| Formula | Symmetry | Case | Functional | Remark | Calculated band gap [eV] | expt. |
|---|---|---|---|---|---|---|
| spinel LiCr2O4 | - | - | HSE06 hybrid DFT | - | 0.90 | - |
| high-temperature Ru2Ge3 | - | using the r²SCAN-relaxed structure | G₀W₀@r²SCAN | - | 0.61 | band gap 0.34 eV (high-temperature, thermal gap) |
| CePuH2Br4 | P-6m2 | - | r²SCAN+rVV10 | - | 0.23 | - |
| La2N2S | #15 | - | GW (G₀W₀@r²SCAN) | - | 1.32 | - |
| Rb3Ba2CeO6 | #12 | - | HSE06 hybrid DFT | - | 0.56 | - |
| MgInRhO4 | #91 | - | GW (G₀W₀@r²SCAN) | - | 2.57 | - |
| LuN | Fm-3m | on the r2SCAN structure | G₀W₀@HSE06 | - | 1.26 | band gap 1.6 eV (rock-salt) |
| ThOTe | P4/nmm | on the r2SCAN structure | G₀W₀@HSE06 | it relaxed far from the starting structure | 1.96 | optical gap 1.45 eV (at an unstated temperature, by optical absorption, on a single crystal) |
| La2B8O15 | #13 | - | GW (G₀W₀@r²SCAN) | - | 8.22 | - |
| Zn0.5Cd0.5SnAs2 | #122 | randomly mixed alloy | HSE06 hybrid DFT | - | 0.49 | - |
| CuZn2GaS4 | I-42m | - | GW (G₀W₀@r²SCAN) | - | 2.80 | - |
| monoclinic Ag3VO4 | - | using the r²SCAN-relaxed structure | G₀W₀@PBE | - | 1.93 | - |
| Sr2CeO4 | Pbam | - | GW (G₀W₀@r²SCAN) | - | 4.45 | - |
| Hg3FeO2F6 | R-3m | - | HSE06 hybrid DFT | - | 0.90 | - |
| TiNb3O6 | #148 | - | GW (G₀W₀@r²SCAN) | - | 1.20 | - |
| BiCuOSe | #129 | using the r²SCAN-relaxed structure | G₀W₀@r²SCAN | - | 1.06 | band gap 0.8 eV (ZrCuSiAs type) |
| Fr2CaZn3F12 | #166 | - | HSE06 hybrid DFT | - | 0.16 | - |
| CsCuS6 | P-1 | on the r2SCAN+rVV10 structure | G₀W₀@r²SCAN, plus r²SCAN's shift by spin-orbit coupling | - | 2.20 | band gap 2.2 eV |
| CuMg2GaS4 | #121 | - | GW (G₀W₀@r²SCAN) | - | 3.21 | - |
| skutterudite CoAs3 | - | using the r²SCAN-relaxed structure | G₀W₀@r²SCAN, plus r²SCAN's shift by spin-orbit coupling | - | 0.33 | band gap 0.18 eV (skutterudite, polycrystal, hot-pressed, resistivity) |
| Li2FeBr4 | #65 | - | HSE06 hybrid DFT | - | 3.86 | - |
| La3CuGeSe7 | #173 | - | GW (G₀W₀@r²SCAN) | - | 2.38 | band gap 2.0 eV (hexagonal, approximate value) |
| LiPb(CO3)2 | R-3 | - | HSE06 hybrid DFT | - | 0.91 | - |
| RbEuTiO4 | #129 | - | HSE06 hybrid DFT | - | 2.82 | - |